HfO2: monoclinic HfO2 with 2 N and 1 O added, structure e17d9c by PBEsol → energy from the start -0.91 eV
LaRhSi(001) surface [P4/nmm] by GGA-PBE → work function 2.29 eV
barium hydride fluoride (BaHF) [P6̄2m] by HSE → computed band gap 4.53 eV
Y₃ScO₆ [R3̄] by r²SCAN → computed band gap 5.20 eV
MgPdPt [Cmmm] by r²SCAN → volume 15.4 Å³ per atom
Pt₂BeZn [Fm3̄m] by GGA-PBE → volume 13.2 Å³ per atom
PaRu [Pm-3m] by GGA-PBE → energy of formation -0.33 eV per atom
zircon-type scandium phosphate [I4₁/amd] by r²SCAN → computed band gap 5.18 eV [measured: band gap 7.2 eV]
Hf₂CoGa₈ [P4/mmm] by BEEF-vdW → net moment 0.00 μB per atom
SmPtAgSn₂ [P4/nmm] by r²SCAN → volume 22.7 Å³ per atom
sodium lanthanum titanate (NaLaTi₂O₆) [Pmn2₁] by r²SCAN → net moment 0.00 μB per atom
fluorite calcium fluoride by PBEsol ΔSCF → Stokes shift of Ce³⁺ 0.09 eV